Calculated properties

Within DFT-LDA, ordered In0.5Ga0.25Al0.25P (R3m) (-1.6% (0001) biaxial strain) is found to have a mean electron effective mass of 0.11 electron masses. Within DFT-LDA, PbH3Cl (Cmc21) is found to have a mean electron effective mass of 0.41 electron masses. Within DFT-LDA, GaAl7P2As6 (Pm) (+2% biaxial strain in the (100) plane) is found to have a mean electron effective mass of 0.19 electron masses. Within GGA-PBEsol, Li2SiS2Se (Imm2) is found to have a mean electron effective mass of 0.37 electron masses. BaHfSb2O8 (C2/m) (-0.75% (001) biaxial strain) was studied in LMBJ, where its mean electron effective mass equals 0.69 electron masses. KBa2BiO5 (Immm) (-1.5% (010) biaxial strain) was studied in GGA-PBEsol, where its mean electron effective mass equals 0.73 electron masses. Al2SnTe (I-42d) (at the lattice parameters of Al2SnSe) was studied in LAK, where its mean electron effective mass equals 0.31 electron masses. Experiment gives unstrained ZnS (P63mc) an electron mass of 0.28 m_e (experimental value quoted from Madelung's 1992 compilation). wurtzite ZnS (P63mc) (-1.5% (11-20) biaxial strain) was studied in GGA-PBEsol, where its mean electron effective mass equals 0.18 electron masses. Within PBEsol+D3(BJ), C16H22S8 (P-1) is found to have a mean electron effective mass of 1.88 electron masses. ordered HfGe0.5Si0.5O4 (P-4m2) was studied in WC, where its mean electron effective mass equals 0.58 electron masses. Within r²SCAN, RbAgSiCl6 (P312) is found to have a mean electron effective mass of 0.83 electron masses. CaSn2S3 (I4/mmm) was studied in r²SCAN, where its mean electron effective mass equals 0.12 electron masses.